Calculated properties

formula  symmetry  functional  volume [Å³ per atom]  experimental value
BaAu5Zn  No. 119  MACE-MPA-0 (machine-learned potential)  21  -
C4H6N4O3S2  No. 2  r²SCAN+D4  11  volume 10.81 Å³/atom (100 K, diffraction)